Computed values

| crystal | symmetry | system | theory | remark | result | experiment |
|---|---|---|---|---|---|---|
| Zn2C2Co3Ni3 | R-3m | 2 + 2 superlattice | PBE | - | E<sub>f</sub> -0.07 eV/atom | - |
| MoCrAlC | P6<sub>3</sub>mc | - | PET-OMat-S (machine-learned potential) | - | Voigt–Reuss–Hill shear modulus 104.8 GPa; VRH Young's modulus 262.1 GPa; stiffness matrix element C11 303.3 GPa; stiffness matrix element C12 86.71 GPa; stiffness matrix element C13 124.8 GPa; stiffness matrix element C33 296.8 GPa | - |
| ordered RbLiSe<sub>0.5</sub>S<sub>0.5</sub> | Pmm2 | (3,3) superlattice | r²SCAN | - | average bond length from S to its 4 closest atoms 2.560 angstrom | - |
| WS<sub>2</sub> | - | atomically thin sheet, two stacked monolayers, same orientation, sulfur over hollow sites | r2SCAN+rVV10 | - | adhesion energy between the two layers 0.342 J m-2 | - |
| C15 HfZn<sub>2</sub> | - | - | PET-OMat-S (machine-learned potential) | - | E<sub>f</sub> -0.22 eV/atom | - |
| AlGaAsP | Pmm2 | 4 + 4 superlattice | PBE | - | cell volume per atom 22.2 Å³/atom | - |
| SnPbSTe | Pm | (4,4) superlattice | PBE | - | ρ 6.240 g/cm^3; average distance from each atom to its closest neighbor 2.856 angstrom; unit-cell edge length a 4.593 angstrom; b-axis lattice constant 4.362 angstrom; c-axis length 25.85 angstrom; conventional unit cell angle β 93.42 ° | - |
| rock salt NaCl | Fm-3m | - | BLYP | - | cell volume per atom 23.7 Å³/atom | volume 22.43 Å³/atom (diffraction) |
| YFeCuNi<sub>3</sub> | P-6m2 | - | PBEsol | - | cell volume per atom 13.5 Å³/atom | - |
| SrBaHfSnO<sub>6</sub> | P4mm | (1,1) superlattice | MACE-MPA-0 (machine-learned potential) | - | Debye temperature Θ<sub>D</sub> from the average sound velocity 481.1 K | - |
| PtPdSiGe | Pmc2<sub>1</sub> | (1,1) superlattice | optB86b-vdW | doubtful: it includes the strain energy of another functional's geometry | E<sub>f</sub> -0.52 eV/atom | - |
| LiAgGa<sub>2</sub>O<sub>4</sub> | P3m1 | (2,2) superlattice | PBEsol | - | cell volume per atom 12.0 Å³/atom | - |
| SrSeS | Cmme | (2,2) superlattice | HSE06@PBE | - | calculated band gap E<sub>g</sub> 1.85 eV | - |
| CoPdNi<sub>2</sub>Ge<sub>2</sub>Si<sub>2</sub> | Pm | (1,1) superlattice | PET-OMat-S (machine-learned potential) | - | Debye temperature Θ<sub>D</sub> from the average sound velocity 395.9 K | - |
| WSeTe | - | atomically thin sheet, parallel-stacked bilayer, Se on top of Te | LDA | - | adhesion energy between the two layers 0.085 J m-2 | - |
| Nb<sub>3</sub>Hg | Pm-3n | - | SevenNet-0 (machine-learned potential) | - | E<sub>f</sub> 0.14 eV/atom | - |
| TaInS<sub>2</sub> | P-6m2 | - | AM05 | - | E<sub>f</sub> -0.99 eV/atom | - |
| ordered Sn<sub>0.5</sub>Ge<sub>0.5</sub>Se<sub>0.5</sub>Te<sub>0.25</sub>S<sub>0.25</sub> | Pm | (1,1) superlattice | LDA | - | harmonic average of the effective mass of holes over crystal directions 0.511 m₀ | - |
| WSSe | - | atomically thin sheet, parallel-stacked bilayer, S on top of Se | PBE+D3(BJ) | - | unit-cell edge length a 3.217 angstrom; average distance from each atom to its closest neighbor 2.454 angstrom; thickness between the outermost atoms 10.10 angstrom; interlayer separation d (center to center) 6.837 angstrom | - |
| SnPbCSi | Pm | (4,4) superlattice | r2SCAN+D3(BJ) | doubtful: it includes the strain energy of another functional's geometry | E<sub>f</sub> 0.88 eV/atom | - |
| ordered Cd<sub>0.5</sub>Mg<sub>0.25</sub>Zn<sub>0.25</sub>Se<sub>0.25</sub>Te<sub>0.75</sub> | Pmm2 | (2,2) superlattice | HSE06@PBE | - | calculated band gap E<sub>g</sub> 1.58 eV | - |
| MoSiC<sub>2</sub> | P6<sub>3</sub>mc | - | LAK | doubtful: it includes the strain energy of another functional's geometry | E<sub>f</sub> 0.29 eV/atom | - |
| Ni<sub>3</sub>SeS | P3 | (3,3) superlattice | PET-OMat-S (machine-learned potential) | - | bulk modulus K 116 GPa | - |
| Nb<sub>4</sub>CNO<sub>2</sub> | R-3m | (1,1) superlattice | r²SCAN | - | density of electronic states g(E) within roughly 0.4 eV on either side of the Fermi level 0.393 states/eV per atom | - |
| Li2BiSbS4 | Pmma | 2 + 2 superlattice | PBE | - | calculated band gap E<sub>g</sub> 0.00 eV | - |
| ordered Cd<sub>0.25</sub>Hg<sub>0.25</sub>Zn<sub>0.5</sub>Te | P3m1 | (2,2) superlattice | PBEsol | - | ρ 6.359 g/cm^3; average distance from each atom to its closest neighbor 2.683 angstrom; unit-cell edge length a 4.431 angstrom; c-axis length 29.31 angstrom; average bond length from Cd to its 4 closest atoms 2.784 angstrom; average bond length from Hg to its 4 closest atoms 2.790 angstrom | - |
| InGa<sub>2</sub>N<sub>3</sub> | Imm2 | - | PBEsol+D3(BJ) | - | harmonic average of the effective mass of holes over crystal directions 0.190 m₀ | - |
| GaS | - | sheet, two layers, turned 180°, S over Ga | optB88-vdW | - | adhesion energy between the two layers 0.369 J m-2 | - |
| ordered W<sub>0.5</sub>Mo<sub>0.5</sub>SeTe | P3m1 | - | LDA | - | effective mass of electrons 0.50 m₀ | - |
| BiSbTe<sub>3</sub> | - | atomically thin sheet, parallel-stacked bilayer with Te directly above non-interfacial Te | PBE+D3 | doubtful | ionization energy 4.92 eV | - |
| Sb<sub>2</sub>SeTe<sub>2</sub> | - | atomically thin sheet, bilayer, 180° twist, Se on top of Te | HSE06@PBE | - | calculated smallest direct gap 0.738 eV | - |
| ordered SnS<sub>0.5</sub>Se<sub>0.25</sub>Te<sub>0.25</sub> | Pm | - | r²SCAN | - | calculated band gap E<sub>g</sub> 0.36 eV | - |